Calculated properties

## cubic CeO₂, geometry optimized with r2SCAN
r2SCAN with independent particles and HSE06's gap, at long wavelengths results
refr. index: 2.39
birefringence δ: 0.000
measured: refractive index 2.2 (fluorite, infrared)

## RhHf in Pm3̄m
PET-OMATPES (a learned potential that was trained on r2SCAN), at its own relaxed structure and not DFT's results
volume: 17.1 A^3/atom
measured: volume 16.80 Å³/atom (diffraction)

## pyrochlore Y2Ti2O7 in Fd-3m
vdW-DF2 results
volume: 12.4 A^3/atom
measured: volume 11.70 Å³/atom (293 K, diffraction)

## RbInS2 in C2/c
r2SCAN+D3 results
length of lattice vector a: 11.088 angstrom
b-axis length: 11.088 angstrom
c-axis length: 15.597 angstrom
angle β between lattice vectors a and c: 100.27 °
measured: a = 11.065, b = 11.064, c = 15.58 Å (single crystal, 153 K, single-crystal X-ray diffraction, on the paper's own axes)

## epsilon-TeI₄
r2SCANh results
ΔHf: -0.13 eV per atom
measured: TeI4 (phase not stated): formation enthalpy -41.1 kJ/mol (average from literature data)

## ZnCs₂Ge₃Se₈ in P2₁2₁2₁, r2SCAN+rVV10 optimized structure
r2SCANh results
calculated electronic band gap: 2.31 eV
measured: band gap 2.31 eV (orthorhombic)

## Ti₂Sm₂O₅S₂ in I4/mmm
r2SCAN0 results
remark: 4f levels left out
calculated electronic band gap: 2.96 eV
measured: band gap 2.1 eV

## perovskite ZrBaS₃ in Pnma
r2SCAN+D4 results
calculated electronic band gap: 1.35 eV
measured: band gap 1.78 eV (powder, diffuse reflectance)

## alunite (KAl₃S₂O₁₄H₆)
r2SCAN0 results
calculated Eg^dir: 9.63 eV

## Sr₂Si₅N₈ in Pmn2₁, geometry optimized with r2SCAN
G0W0 from HSE06 results
calculated Eg^dir: 5.45 eV
measured: optical gap 4.4 eV (approximate, reflection spectrum)

## AlNb₄C₃ MAX phase
LAK results
volume: 13.2 A^3/atom

## chalcopyrite ZnGeP₂
HSE06+D3 results
remark: without LO-TO splitting
highest phonon wavenumber at q = 0 (without LO–TO splitting): 422 cm⁻¹
measured: highest zone-centre phonon 399 cm⁻¹ (optical phonon spectroscopy)

## rhombohedral CrBr₃
HSE06+D3 results
remark: D3 may have made this false
site-resolved spin magnetic moment of Cr: 2.89 μB
measured: ordered moment 2.83 μB (rhombohedral BiI3 type, for Cr, polarized neutron diffraction)

## alpha-PtTi
revTPSS results
volume: 15.2 A^3/atom
measured: PtTi (Pm-3m): volume 16.26 Å³/atom (diffraction)

## argyrodite-type Ag₇AsS₆, geometry optimized with r2SCAN
GLLB-SC results
calculated electronic band gap: 1.40 eV

## half-Heusler TiCoSb in F-43m
r2SCAN+D4 results
compression modulus: 158 GPa